Heusler MnFe2Si, -2% uniaxial strain along [111] by PBEsol -> total magnetic moment per atom 0.8 μ_B/atom [experiment: unstrained MnFe2Si (Fm-3m): saturation moment per atom = 0.575 μB (saturation magnetization)]
Hf3VCN3 (#38), spins ferromagnetic by PBE -> total magnetic moment per atom 0.1 μ_B/atom
beta-iron monoboride by PBE -> total magnetic moment per atom 0.6 μ_B/atom [experiment: saturation moment per atom = 0.56 μB (FeB type, bulk magnetic measurements)]
Sr2ZrRuO6 (#87), +1.6% uniaxial strain along [001] by PBE -> total magnetic moment per atom 0.2 μ_B/atom
Na4CuPdF8 (#2), -0.8% biaxial strain in the (100) plane by PBEsol -> total magnetic moment per atom 0.1 μ_B/atom
VCrCl6, freestanding sheet by revPBE -> total magnetic moment per atom 0.6 μ_B/atom
Na6Cr6NiO14 (#148) by PBE+U -> total magnetic moment per atom 0.7 μ_B/atom
MnFeCo2Ni4 (P-4m2) by RPBE -> total magnetic moment per atom 1.5 μ_B/atom